Calculated properties

[MACE-MPA-0 (machine-learned potential)] Sr2RuSnO6 (I4/m), -2.4% uniaxial strain along [100] (remark: not the ground state): strain energy per atom = 3.660 meV atom⁻¹, uniaxial stress (+ tensile, − compressive) = -3.741 GPa
[MACE-MPA-0 (machine-learned potential)] BaAg2S2 (P-3m1), -3% biaxial strain in the (10-10) plane: mean atomic volume = 23.9 Å3/atom [experiment: unstrained BaAg2S2 (P-3m1): volume 23.97 Å³/atom (diffraction)]